DFT results

PbLaS2Cl (P2_1/m, No. 11)
functional: HSE06 hybrid DFT
calculated band gap: 2.42 eV

Cs2SeF2Cl4 (I4/mmm, No. 139), +0.75% uniaxial strain along [110]
functional: r2SCAN meta-GGA
energy relative to the unstrained cell: 0.066 meV/atom
uniaxial stress, positive in tension: 0.096 GPa

VPtGa (P-62m)
functional: BEEF-vdW
remark: doubtful
energy of formation: -0.37 eV/atom

BaPtS6 (P-1)
functional: HSE06 hybrid DFT
remark: doubtful
hole mass (harmonic mean over directions): 1.149 m_e

AlScMgO4 (Imma, No. 74)
functional: MACE-MPA-0 (machine-learned potential)
energy of formation: -3.23 eV/atom

NbAlO4 (Cmmm, No. 65)
functional: HSE06 hybrid DFT
bulk modulus: 232 GPa

GaAl3PAs3 (Amm2), -1.5% biaxial strain in the (001) plane
functional: r2SCAN meta-GGA
remark: without LO-TO splitting
top optical phonon: 418 cm-1

Sr2AuP (R3m)
functional: r2SCAN meta-GGA
volume: 31.9 Å³/atom

TaAu3SeTe3 (R3m, No. 160)
functional: HSE06 hybrid DFT
volume: 30.7 Å³/atom

Si4GeSn3 (P2), -1.2% uniaxial strain along [001]
functional: PET-MAD-S 1.6 (machine-learned potential)
remark: without LO-TO splitting
top optical phonon: 425 cm-1

Au3Hg2In3Te8 (P-4), on the lattice of Ag3Hg2In3Te8
functional: SevenNet-l3i5 (machine-learned potential)
lowest optical phonon at the zone centre (negative if imaginary): 15.66 cm⁻¹

YSi2TaO8 (I-4, No. 82)
functional: DFT (PBEsol)
lowest optical phonon at the zone centre (negative if imaginary): 166.5 cm⁻¹
mean electronic relative permittivity: 4.571
mean lattice thermal conductivity at 300 K: 9.743 W/(m K)
lattice thermal conductivity across the c axis at 300 K: 11.15 W/(m K)
lattice thermal conductivity along the c axis at 300 K: 6.924 W/(m K)
mean lattice thermal conductivity at 300 K with a single isotope of each element: 9.753 W/(m K)

Ru2SrGeAs (I4mm, No. 107)
functional: DFT (PBEsol)
phonon-limited resistivity at 300 K: 21.5 μΩ cm

ZrTiS3Se (Pm, No. 6)
functional: HSE06+D3
highest zone-centre vibration of the computed cell: 361.8 cm⁻¹

Ta2Nb2CN (P3m1), +2% biaxial strain in the (11-20) plane
functional: r²SCAN+SOC
density of states within about 0.2 eV of the Fermi level: 0.396 states/eV per atom
energy relative to the unstrained cell: 16.91 meV/atom
mean in-plane stress, positive in tension: 9.517 GPa

Mg2BaAs2O8 (R-3, No. 148)
functional: GW (G₀W₀@HSE06)
calculated band gap: 7.19 eV

half-Heusler PbPtZr
functional: PET-OMat-S (machine-learned potential)
bulk modulus: 119 GPa

Zn3CdS4 (R3m, No. 160), at 3 GPa
functional: DFT (PBEsol)
calculated smallest direct gap: 1.619 eV
lab value: Cd0.25Zn0.75S (alloy, P63mc): band gap 3.2 eV (film, optical absorption)

CrTaSiC3 (P3m1, No. 156), on the lattice of TaMoSiC3
functional: DFT-LDA
density of states within about 0.2 eV of the Fermi level: 0.487 states/eV per atom
spin polarisation near the Fermi level: 22.69 %
largest spin moment on one atom: 1.650 μB

InCo2Mg (Fm-3m, No. 225)
functional: DFT (PBEsol)
bulk modulus: 135 GPa

ZnAu2GeS4 (I-42m, No. 121)
functional: HSE06 hybrid DFT
volume: 21.3 Å³/atom

Hg2Be2STe3 (Pmm2, No. 25), -3% biaxial strain in the (001) plane, other dimensions held
functional: PET-OMAD-S+D3(BJ) (machine-learned potential)
lowest optical phonon at the zone centre (negative if imaginary): -25.22 cm⁻¹

Bi3Ca6IBr2 (C2/m, No. 12)
functional: DFT (PBEsol)
remark: without LO-TO splitting
top optical phonon: 198 cm-1

RbBiOTe (R3m)
functional: DFT (PBEsol)
volume: 26.4 Å³/atom